{"compound": "Ca₂Rh₃Co₂B₄", "space_group": "No. 69", "method": "DFT (PBEsol)", "remark": "without LO-TO splitting", "ω_max(Γ) [cm^-1]": 722}
{"compound": "N₂SeS₂O₂", "space_group": "No. 15", "system": "under an applied pressure of 0.5 GPa", "method": "PET-OMat-S+D3(BJ) (machine-learned potential)", "remark": "without LO-TO splitting", "ω_max(Γ) [cm^-1]": 1119}
{"compound": "chalcopyrite ZnGeSb₂", "space_group": "No. 122", "system": "(001) in-plane biaxial strain of -3%", "method": "PET-OMAD-S (machine-learned potential)", "remark": "without LO-TO splitting", "ω_max(Γ) [cm^-1]": 227}
{"compound": "monoclinic As₂Se₃", "space_group": "No. 14", "system": "(010) in-plane biaxial strain of +0.75%", "method": "rVV10", "remark": "without LO-TO splitting", "ω_max(Γ) [cm^-1]": 255}
{"compound": "RbK3N4F2", "space_group": "Cm", "system": "at 5 GPa", "method": "r2SCAN meta-GGA", "remark": "without LO-TO splitting", "ω_max(Γ) [cm^-1]": 1961}
{"compound": "AuInS₂", "space_group": "No. 84", "method": "DFT (PBEsol)", "remark": "without LO-TO splitting", "ω_max(Γ) [cm^-1]": 341}
{"compound": "NaScS2", "space_group": "P-3m1", "method": "DFT-LDA", "remark": "without LO-TO splitting", "ω_max(Γ) [cm^-1]": 367}
{"compound": "BaTa2O6", "space_group": "P-31m", "system": "+3% biaxial strain in the (11-20) plane, other dimensions held", "method": "r2SCAN meta-GGA", "remark": "without LO-TO splitting", "ω_max(Γ) [cm^-1]": 750}
{"compound": "TlAsF₆", "space_group": "No. 148", "system": "(112̄0) in-plane biaxial strain of +1.5%", "method": "DFT (PBEsol)", "remark": "without LO-TO splitting", "ω_max(Γ) [cm^-1]": 645}
{"compound": "Mn7Pd", "space_group": "Im-3m", "method": "DFT (PBEsol)", "remark": "without LO-TO splitting", "ω_max(Γ) [cm^-1]": 323}
{"compound": "ScV₂N₃", "space_group": "No. 71", "method": "DFT (PBEsol)", "remark": "without LO-TO splitting", "ω_max(Γ) [cm^-1]": 639}
{"compound": "chalcopyrite MgSiAs₂", "space_group": "No. 122", "system": "[001]–[100] shear strain: +5.4%", "method": "DFT (PBEsol)", "remark": "without LO-TO splitting", "ω_max(Γ) [cm^-1]": 390}
{"compound": "ordered Cd₀.₅Hg₀.₅InF₅", "space_group": "No. 2", "method": "SevenNet-0 (machine-learned potential)", "remark": "without LO-TO splitting", "ω_max(Γ) [cm^-1]": 511}
{"compound": "Zr2NbMoN4", "space_group": "Pmm2", "method": "PET-OMat-S (machine-learned potential)", "remark": "without LO-TO splitting", "ω_max(Γ) [cm^-1]": 629}
{"compound": "BaCu₂O₂", "space_group": "No. 141", "system": "under an applied pressure of 3 GPa", "method": "DFT (PBEsol)", "remark": "without LO-TO splitting", "ω_max(Γ) [cm^-1]": 617}
{"compound": "TiTe₂", "space_group": "No. 186", "system": "(0001) in-plane biaxial strain of +1.5%", "method": "r2SCAN+D3(BJ)", "remark": "without LO-TO splitting", "ω_max(Γ) [cm^-1]": 274}
{"compound": "CdI2-type SiS₂", "system": "+2.25% [112̄0] uniaxial strain", "observed": "unstrained SiS2 (bulk chain structure of edge-sharing tetrahedra, Ibam): highest zone-centre phonon = 630 cm⁻¹ (Raman)", "method": "r2SCAN+D3(BJ)", "remark": "without LO-TO splitting", "ω_max(Γ) [cm^-1]": 569}
{"compound": "ordered Sc₀.₅Al₀.₅N", "space_group": "No. 166", "system": "under an applied pressure of 2.5 GPa", "method": "PET-OMAD-S (machine-learned potential)", "remark": "without LO-TO splitting", "ω_max(Γ) [cm^-1]": 680}
{"compound": "beta-PbO₂", "space_group": "No. 136", "observed": "highest zone-centre phonon = 653 cm⁻¹ (Raman)", "method": "DFT-LDA", "remark": "without LO-TO splitting", "ω_max(Γ) [cm^-1]": 647}
{"compound": "InMnGaF₆", "space_group": "No. 149", "system": "(0001) in-plane biaxial strain of +3%", "method": "DFT (PBEsol)", "remark": "without LO-TO splitting", "ω_max(Γ) [cm^-1]": 476}
{"compound": "CoRh₄Al₅", "space_group": "No. 83", "method": "DFT (PBEsol)", "remark": "without LO-TO splitting", "ω_max(Γ) [cm^-1]": 392}
{"compound": "ordered Mg₀.₆Zn₀.₄", "space_group": "No. 164", "method": "DFT (PBEsol)", "remark": "without LO-TO splitting", "ω_max(Γ) [cm^-1]": 286}
{"compound": "Hf₂Sn", "space_group": "No. 65", "system": "(100) in-plane biaxial strain of +1%", "method": "DFT (PBEsol)", "remark": "without LO-TO splitting", "ω_max(Γ) [cm^-1]": 175}
{"compound": "γ′-TiNi₃", "method": "r2SCAN meta-GGA", "remark": "without LO-TO splitting", "ω_max(Γ) [cm^-1]": 279}
{"compound": "LiSbF₆", "space_group": "No. 225", "method": "PET-MAD-S 1.6 (machine-learned potential)", "remark": "without LO-TO splitting", "ω_max(Γ) [cm^-1]": 653}
{"compound": "Cr3Ge", "space_group": "Pm-3n", "method": "CHGNet 0.3.0 (machine-learned potential)", "remark": "without LO-TO splitting", "ω_max(Γ) [cm^-1]": 203}
{"compound": "LaHgAsO", "space_group": "P4/nmm", "method": "optB88-vdW+U", "remark": "without LO-TO splitting", "ω_max(Γ) [cm^-1]": 369}
{"compound": "KIF2", "space_group": "P63/mmc", "method": "PBEsol+D3(BJ)", "remark": "without LO-TO splitting", "ω_max(Γ) [cm^-1]": 476}
{"compound": "FePdNi₄", "space_group": "No. 216", "method": "HSE06 hybrid DFT", "remark": "doubtful: the run may have ended in a false, metastable or unconverged electronic or spin state; without LO-TO splitting", "ω_max(Γ) [cm^-1]": 397}
{"compound": "AcLaTl2Se2S2", "space_group": "P2/m", "system": "+1.5% shear strain between [010] and [100]", "method": "r2SCAN meta-GGA", "remark": "without LO-TO splitting", "ω_max(Γ) [cm^-1]": 226}
{"compound": "Ba₄BiAsO₈", "space_group": "No. 65", "system": "+0.75% [100] uniaxial strain", "method": "r2SCAN meta-GGA", "remark": "without LO-TO splitting", "ω_max(Γ) [cm^-1]": 660}
{"compound": "KTlO2", "space_group": "R-3m", "method": "optB88-vdW", "remark": "without LO-TO splitting", "ω_max(Γ) [cm^-1]": 418}